Within r2SCAN+rVV10, orthorhombic Ga₃Sb₂As (space group Cmc2₁) is found to have a D_calc of 5.53 g/cm³ and a cohesive energy (E_coh) of 3.20 eV atom⁻¹.
Lu3Y2Ge3 (space group P63/mcm) was studied in r2SCAN, from the Fermi surface, where its direction-averaged plasma frequency equals 1.73 eV.
Within r2SCAN, from the optical spectrum, tetragonal Pt₃In₄ (space group P4/mmm) is found to have a Drude plasma frequency of 6.91 eV.
Within PET-OMAD, anharmonic (SCPH), static frequency at 300 K (on a structure that the potential relaxed and DFT didn't), rhombohedral Cs₂RbNa₃As₂ (space group R-3m) (temperature: 300) is found to have a lowest static optical phonon frequency at Γ (SCPH, ML potential, 300 K) of 27 cm⁻¹.
monoclinic LiCuSbO₄ (space group P2/m) was studied in r²SCAN (remark: the magnetic order is undecided), where its net magnetization equals 0.14 μ_B/atom.
Within r²SCAN, osarsite (OsAsS) is found to have an electronic dielectric constant of 15.81, a wavenumber of the lowest optical phonon at the Γ point of 135 cm⁻¹, an ω_max(Γ) with LO–TO splitting of 472 cm⁻¹ and a Pekar factor 1/ε_∞ − 1/ε_0 of 0.0182.
Within r²SCAN, orthorhombic Ca₃Au₂Zn₄Ga₅ (space group Immm) is found to have a D_calc of 7.08 g/cm³, an energy above the convex hull of competing phases of 46 meV/atom, a cohesive energy (E_coh) of 2.83 eV atom⁻¹ and a Fermi-level density of states of 0.33 per eV per atom.
orthorhombic LiZn₄GaO₆ (space group C222) (temperature: 300, bands: hse06, carriers: electrons, doping: 19) was studied in strained cells' levels (r2SCAN, without spin-orbit coupling), where its conduction-band deformation potential equals 3.1 eV.
orthorhombic TiRh (space group Pnma) was studied in r²SCAN, where its ΔH_f equals -0.76 eV atom⁻¹. When TiRh (phase not stated) is measured, the formation enthalpy is -143 kJ/mol (calorimetry at 1400 K, high-temperature mixing calorimetry).
monoclinic potassium germyl (space group Cm) was studied in r2SCAN+rVV10, where its D_calc equals 2.18 g/cm³, its energy above the convex hull of competing phases equals 24 meV/atom and its cohesive energy (E_coh) equals 2.57 eV atom⁻¹.
Within HSE06, wurtzite mercury sulfide is found to have a volume per atom of 26.0 Å^3/atom. When HgS (F-43m) is measured, the volume is 25.05 Å³/atom (diffraction).
monoclinic K₃CuAg₂As₂ (space group C2/m) (gap: HSE06, wavelength: 589, thickness: 500) was studied in r2SCAN with independent particles and HSE06's gap, where absorption reaches 1 per μm (remark: by direct transitions alone, 0.10 eV above the indirect gap), where its optical absorption edge taken at α = 1 μm⁻¹ equals 1.83 eV.
SrCu2Si2 (space group I4/mmm) was studied in r²SCAN, where its maximum zone-center phonon frequency without the nonanalytic correction equals 331 cm⁻¹, its wavenumber of the softest optical phonon equals 93 cm⁻¹ and its root mean square phonon frequency ω_rms equals 204 cm⁻¹.
Within PBEsol with the coupling to phonons, beta-Pd₂As is found to have a linear specific heat coefficient of 8.44 mJ/(mol K²).
Within strained cells' stresses (r2SCAN), monoclinic GaPN₂ (space group Cc) is found to have a P-wave modulus M as provided to AMSET of 254 GPa.
TiCuH (space group P4/mmm) was studied in linear response in PBEsol, where its electron-phonon coupling strength equals 0.37.
trigonal LaYO₂Se (space group P3m1) was studied in r²SCAN, where its net magnetization equals 0.00 μ_B/atom.
Within a switching path (energies and Berry phases in r2SCAN+rVV10), orthorhombic NbO₂I (space group Ama2) is found to have an intrinsic coercive electric field E_c of 3.0 MV/cm.
tetragonal Y₂MgGa₂ (space group P4/mbm) (wavelength: 633, thickness: 10) was studied in PBE, where its chroma C* equals 5, its solar-weighted absorptance of a planar surface equals 44 %, its T_vis (10 nm film) equals 32 % and its hyperbolic window width ΔE equals 0.00 eV.
Within r²SCAN, hexagonal CaMg₂GaN₃ (space group P6₃mc) is found to have a ΔH_f of -0.88 eV atom⁻¹.
Within a learned potential, at 300 K with vibrations, on a structure that the potential relaxed and DFT didn't, monoclinic ReIrSi₂ (space group P2₁) is found to have a volume at 300 K from a machine-learned potential including vibrational effects of 13.61 Å^3/atom.
hexagonal potassium arsenide (space group P6₃/mmc) was studied in r²SCAN, where its net magnetization equals 0.00 μ_B/atom.
Within r²SCAN, Ac2ThO4Te (space group P4/mmm) is found to have a m*_DOS,e of 0.58 m₀, a lightest principal electron mass of 0.53 m₀, an effective electron mass m_n* in the direction of largest mass of 0.86 m₀, an interband spacing to the next-higher band at the electron band edge of 0.49 eV, a DOS effective mass m_d* for holes of 6.96 m₀ and an effective hole mass m_h* along the direction of smallest mass of 0.46 m₀.
Within r²SCAN, Zr3TiGe2O12 (space group C2) is found to have a r2SCAN high-frequency relative permittivity of 4.88.